First-principles data

When Al$_8$As$_7$Sb in P-4m2, no. 115 is calculated with PET-OMat-S+D3(BJ) (machine-learned potential), the bulk modulus K is 71 GPa.
When Ga$_2$SrB$_2$O$_7$ in R32, no. 155 is calculated with r2SCAN meta-GGA, the mean atomic volume is 14.6 Å^3/atom. In experiments on Ga2SrB2O7 (Cmcm), the volume is 11.67 Å³/atom (diffraction).
When AlAgSe$_2$O$_8$ in C2/m, no. 12 is calculated with SevenNet-0 (machine-learned potential), the mean atomic volume is 14.2 Å^3/atom.
We ran PET-OMat-S (machine-learned potential) on MgZn2C3N6 in C2/m and found that its formation enthalpy is -0.29 eV per atom.
We ran DFT (PBEsol) on Al$_5$P$_3$As$_2$ in R3m, no. 160 and found that its polycrystalline shear wave velocity is 3.837 km s⁻¹ and its Debye characteristic temperature from elastic data is 458.2 K.
We ran HSE06+D3(BJ) on NbTe$_2$IBr in P-1, no. 2 and found that its computed minimum direct energy gap is 0.694 eV.
We ran PET-MAD-S 1.6 (machine-learned potential) on Ta2HfAsP2 in Amm2 and found that its mean atomic volume is 16.9 Å^3/atom.
We ran r2SCAN meta-GGA on Zn$_5$Ag$_3$ in Cmmm, no. 65 and found that its resistivity ρ at 300 K is 5.9 micro-ohm cm.